Simulation summary

1. Ga2PAs in C2, on the lattice of In2PAs: PET-MAD-S 1.6 (machine-learned potential) wavenumber of the lowest-lying optical phonon at the Brillouin zone centre (negative if imaginary) 81.14 cm⁻¹
2. chalcopyrite magnesium silicon phosphide: SevenNet-0 (machine-learned potential) atomic volume 21.2 Å3/atom; vs expt.: volume 20.65 Å³/atom (diffraction)
3. In3GaAl2Sb6 (indium gallium aluminum antimonide) in Cm, #8, ε_[100] = +1.2%, uniaxial: PBEsol atomic volume 32.0 Å3/atom
4. ordered InP0.4As0.6 in Imm2, #44, (010) biaxial strain, ε = -1%: GFN1-xTB (tight binding) (remark: without LO-TO splitting) highest Γ-point phonon frequency 346 cm⁻¹